First-principles data

Q: What does PBE give for TiMoCo2Al4 (Pmm2)?
A: The N(E) within ~0.2 eV of EF is 0.863 states/eV per atom, the near-EF spin polarization is -15.52 % and the maximum site-projected spin moment is 1.126 Bohr magnetons.

Q: What does PBE give for rhombohedral LaLuIn2O6 (R32, no. 155)?
A: The calculated VBM–CBM gap is 2.75 eV.

Task: estimate the PBE+D3(BJ) result for trigonal vanadium(IV) selenide (P-3m1, no. 164).
Answer: a 3.298 Å, cell parameter along the c axis 5.988 Å, theoretical density 6.150 g cm⁻³, ⟨dNN⟩ 2.471 Å, shortest Se–X distance (X in the first shell) 2.471 Å and maximum first-shell bond length around selenium 2.471 Å
Measurements on it find a = 3.358, c = 6.101 Å (1T polytype, 300 K, powder X-ray diffraction).

Q: What does LDA give for orthorhombic ZnSiN2 (Pna21) (-3% uniaxial strain along [001])?
A: The hole conductivity effective mass (directional harmonic mean) is 1.043 m_e, the E_strain is 12.23 meV atom⁻¹ and the applied uniaxial stress (σ > 0 for tension) is -12.41 GPa.

Q: What does PBE give for monoclinic Sn2Si3 (Cm, no. 8) (biaxial ε∥ = +1%, (001) plane)?
A: The atomic volume is 26.8 Å3/atom.

Task: estimate the PET-OMat-S (machine-learned potential) result for cubic Cs2AgYCl6 (Fm-3m, no. 225).
Answer: atomic volume 31.9 Å3/atom

Task: estimate the PBEsol result for hexagonal ScGa2AlO6 (P-6m2, no. 187).
Answer: hole conductivity effective mass (directional harmonic mean) 0.697 m_e

Q: What does WC give for vacancy-ordered double perovskite K2TiCl6 (Fm-3m)?
A: The atomic volume is 25.8 Å3/atom.
When it is measured, the volume is 26.08 Å³/atom (diffraction).

Q: What does PBEsol give for cubic sodium hexafluoroindate (Fm-3m, no. 225)?
A: The atomic volume is 15.1 Å3/atom.

Task: estimate the PBE result for BaSrTi2O6 (P4/mmm) (+1.2% biaxial strain in the (100) plane).
Answer: cell parameter along the c axis 8.068 Å, theoretical density 5.371 g cm⁻³, ⟨dNN⟩ 2.157 Å, shortest Ti–X distance (X in the first shell) 1.971 Å, maximum first-shell bond length around titanium 2.063 Å and (100) out-of-plane strain -0.800 %

Q: What does HSEsol give for TiNiSi (F-43m) (+1.6% uniaxial strain along [111], other dimensions held)?
A: The calculated VBM–CBM gap is 0.94 eV.

Q: What does PBE+D3(BJ) give for tetragonal AuSbSe2 (P4mm, no. 99)?
A: The atomic volume is 24.2 Å3/atom.

Task: estimate the PBE result for SmPtSi3 (I4mm) (-1% biaxial strain in the (001) plane).
Answer: magnetic moment 1.13 μ_B/atom

Q: What does PBEsol give for monoclinic Be2ZnCdO4 (Pm, no. 6) (-1.5% uniaxial deformation along [100], cell otherwise fixed) (remark: doubtful)?
A: The hole conductivity effective mass (directional harmonic mean) is 1.035 m_e.

Q: What does PBEsol give for orthorhombic diniobium pentoxide (Pbam, no. 55)?
A: The total energy with respect to the Pmm2 structure is 33.14 meV atom⁻¹.

Task: estimate the vdW-DF result for tetragonal HfZr3O8 (P-4m2, no. 115).
Answer: softest optical mode frequency at q = 0 (negative if unstable) -44.35 1/cm

Task: estimate the LDA result for cubic Rb3LiO2 (Pn-3m, no. 224) (remark: doubtful: it includes the strain energy of another functional's geometry).
Answer: heat of formation -1.23 eV/atom

Q: What does PBEsol give for tetragonal GeSc2S2Te2 (I-4m2, no. 119) (remark: doubtful: the gap is so narrow that the bands may be crossed or inverted)?
A: The calculated VBM–CBM gap is 0.14 eV.

Task: estimate the GFN1-xTB (tight binding) result for monoclinic Sn4GeSi7 (Cm, no. 8) (uniaxially strained by +1% along [010]).
Answer: atomic volume 25.1 Å3/atom

Task: estimate the PBE result for NbNiAl2 (I-4m2) (-1% uniaxial strain along [100]).
Answer: cell parameter along the c axis 8.217 Å, theoretical density 5.758 g cm⁻³, ⟨dNN⟩ 2.686 Å, shortest Ni–X distance (X in the first shell) 2.686 Å, maximum first-shell bond length around nickel 2.823 Å and average transverse strain 0.465 %

Task: estimate the AM05 result for MgZnO2 (P3m1).
Answer: elastic stiffness constant C33 142.7 GPa, elastic stiffness constant C44 44.78 GPa, ν (Hill average) 0.353, isotropic aggregate VP 6.623 km/s, transverse elastic wave velocity in the polycrystal 3.160 km/s and Debye temperature (elastic) 461.7 K

Task: estimate the PBEsol result for cubic TiBi (Fm-3m, no. 225).
Answer: theoretical density 9.300 g cm⁻³, ⟨dNN⟩ 2.841 Å, a 5.682 Å and average distance from the Ti site to its 6 nearest neighbors 2.841 Å

Task: estimate the optB88-vdW result for tetragonal aluminium thiophosphate (I-4, no. 82).
Answer: calculated VBM–CBM gap 2.05 eV

Task: estimate the r2SCAN result for orthorhombic SrCaSn2O6 (Imm2, no. 44).
Answer: atomic volume 13.0 Å3/atom